Calculated properties

In3Sn5 [Pmmm] by GGA-PBEsol -> average volume per atom 26 Å^3/atom
α-Fe₂O₃ [R3̄c] by MACE-MPA-0 (machine-learned potential) -> average volume per atom 11 Å^3/atom [expt.: volume = 10.04 Å³/atom (diffraction)]
BiAs₃Se₆ [P2₁/m], under biaxial strain of -1.5% in the (001) plane by GGA-PBEsol (remark: doubtful: it relaxed to a cell whose proportions differ from the given one's by over 8%) -> average volume per atom 24 Å^3/atom
NbTa₂VC₃ [R3m] by r²SCAN -> average volume per atom 12 Å^3/atom
Ti₄FeRh [P4/mmm], -1.5% [110] uniaxial strain by MS-PBEl -> average volume per atom 15 Å^3/atom
Na₂Mg₂AsP [P4̄m2] by GGA-PBEsol -> average volume per atom 22 Å^3/atom
AlBNSb [P3m1], at 6 GPa by rev-vdW-DF2 -> average volume per atom 14 Å^3/atom
wolframite-type NiMoO₄ by GGA-PBEsol -> average volume per atom 10 Å^3/atom
MnRuIr₄ [P2/m] by GGA-PBEsol -> average volume per atom 14 Å^3/atom
InGa₆P₃Sb₄ [R3m] by PET-OMat-S (machine-learned potential) -> average volume per atom 27 Å^3/atom
SrNbNO2 [I4/mcm] by revPBE0 -> average volume per atom 13 Å^3/atom
MgAu₄As₂ [P4₂/mnm] by MACE-MPA-0 (machine-learned potential) -> average volume per atom 21 Å^3/atom